DFT results

When Na2 O3 Si1 in #36 (biaxially strained by +2.4% in the (010) plane) is calculated with GLLB-SC (remark: doubtful), the hole mass (harmonic mean over directions) is 4.192 m_e.
When Si3 Sn1 in #115 (biaxially strained by -1% in the (110) plane) is calculated with DFT (PBE), the lattice constant a is 4.059 Å, the lattice constant c is 5.732 Å, the density is 3.570 g/cm³, the mean distance to the nearest neighbour is 2.446 Å, the shortest distance from Sn to its first shell of neighbours is 2.570 Å and the longest distance from Sn to its first shell of neighbours is 2.570 Å.
We ran r2SCAN meta-GGA on Pb1 Si5 Sn2 in #8 and found that its volume is 25.6 Å³/atom.
When NaAgIn2S4 in C2/m is calculated with MS2, the hole mass (harmonic mean over directions) is 0.917 m_e.
When P4 Sn3 in #176 is calculated with DFT-LDA, the volume is 27.8 Å³/atom.
When O6 Sn1 Sr2 Zr1 in #225 is calculated with r2SCAN meta-GGA, the mean electron mass is 0.38 m_e.
Experiment gives unstrained Ge3N4 (P63/m) a = 8.038, c = 3.074 Å (powder). Experiment gives unstrained Ge3N4 (phase not stated) a density of 5.24 g/cm³ (298 K). When phenacite-type Ge₃N₄ (uniaxial strain ε = +0.75% along [11̄00]) is calculated with DFT (PBEsol), the lattice constant c is 3.082 Å, the density is 5.232 g/cm³, the mean distance to the nearest neighbour is 1.839 Å, the shortest distance from Ge to its first shell of neighbours is 1.837 Å, the longest distance from Ge to its first shell of neighbours is 1.854 Å and the mean transverse strain is -0.227 %.
In the lab, Al (Fm-3m) shows a shear modulus of 25 GPa (fcc, 298 K), a Young's modulus of 71 GPa (350 K), a C11 of 108.2 GPa (single crystal, 293 K, isothermal) and a C12 of 60.7 GPa (fcc, single crystal). We ran DFT-LDA on Al in Fm-3m and found that its density of states within about 0.2 eV of the Fermi level is 0.369 states/eV per atom, its mean Fermi velocity is 15.12 10⁵ m/s, its shear modulus (Hill average) is 36.31 GPa, its Young's modulus (Hill average) is 95.17 GPa, its elastic constant C11 is 129.1 GPa and its elastic constant C12 is 61.11 GPa.
We ran PET-MAD-S 1.6 (machine-learned potential) on a sheet of ZnCl2 (+2% biaxial strain in its plane) and found that its lowest optical phonon at the zone centre (negative if imaginary) is 120.0 cm⁻¹.
When Li2Mn3O6 in P-1 is calculated with r2SCAN meta-GGA, the largest spin moment on one atom is 3.690 μB.
In experiments on O2 Ti1 (P42/mnm) at ambient pressure, the volume is 10.41 Å³/atom (diffraction). We ran DFT-LDA on O2 Ti1 in #180 (at 6 GPa) and found that its volume is 17.7 Å³/atom.
We ran PBE+D3(BJ) on Be1 Ge1 Sb2 in #156 (remark: doubtful: it includes the strain energy of another functional's geometry) and found that its energy of formation is 0.14 eV/atom.
We ran HSE06@PBE on Al1 Ga1 In1 Sb3 in #44 (uniaxial strain ε = +1% along [001]) and found that its calculated smallest direct gap is 0.862 eV.
When β′-AgZn in Pm-3m (-2.25% biaxial strain in the (001) plane, other dimensions held) is calculated with LAK, the density of states within about 0.2 eV of the Fermi level is 0.241 states/eV per atom, the mean Fermi velocity is 15.06 10⁵ m/s and the mean in-plane stress, positive in tension is -4.077 GPa.
When In4 S1 Se3 in #160 is calculated with PBE+D3(BJ), the lattice constant a is 4.023 Å, the lattice constant c is 48.86 Å, the density is 5.297 g/cm³, the mean distance to the nearest neighbour is 2.634 Å, the shortest distance from S to its first shell of neighbours is 2.569 Å and the longest distance from S to its first shell of neighbours is 2.569 Å.
When Ir1 O4 Ta1 in #14 (at 20 GPa) is calculated with r2SCAN meta-GGA, the lattice constant a is 4.902 Å, the lattice constant b is 4.859 Å, the lattice constant c is 4.876 Å, the density is 12.50 g/cm³, the mean distance to the nearest neighbour is 1.979 Å and the shortest distance from Ta to its first shell of neighbours is 1.964 Å.
We ran DFT (PBEsol) on In1 N5 Sc4 in #87 and found that its density is 5.303 g/cm³, its mean distance to the nearest neighbour is 2.188 Å, its lattice constant a is 7.129 Å, its lattice constant c is 4.494 Å and its mean distance from the In site to its 6 nearest neighbours is 2.307 Å.
When ZnO (P63mc) is measured, the highest zone-centre phonon is 551.7 cm⁻¹ (single crystal, 10 K, inelastic neutron scattering). When ZnO in F-43m is calculated with r2SCAN meta-GGA (remark: without LO-TO splitting), the top optical phonon is 383 cm-1.
When Ge3Si in R3m is calculated with PET-OMat-S (machine-learned potential), the energy of formation is 0.02 eV/atom.
We ran r2SCAN+rVV10 on Ba2 Ca1 O9 Ti3 in #164 and found that its hole mass (harmonic mean over directions) is 1.168 m_e.
When In1 Li1 in #221 is calculated with r2SCAN meta-GGA, the density of states within about 0.2 eV of the Fermi level is 0.276 states/eV per atom, the mean Fermi velocity is 12.96 10⁵ m/s and the energy relative to the Fd-3m structure is 17.48 meV/atom.
We ran SevenNet-l3i5 (machine-learned potential) on Au2 Sc1 in #139 and found that its volume is 18.8 Å³/atom.
We ran r2SCAN meta-GGA on Ba4BiSb in I4mm and found that its lattice constant a is 5.279 Å, its lattice constant c is 19.14 Å, its density is 5.479 g/cm³, its mean distance to the nearest neighbour is 3.593 Å, its shortest distance from Sb to its first shell of neighbours is 3.554 Å and its longest distance from Sb to its first shell of neighbours is 3.833 Å.
Experiment gives unstrained ZnS (zincblende, F-43m) a band gap of 3.54 eV (300 K, direct). When zinc-blende ZnS (uniaxial strain ε = +2% along [111]) is calculated with GW (G₀W₀@PBEsol), the calculated band gap is 3.21 eV.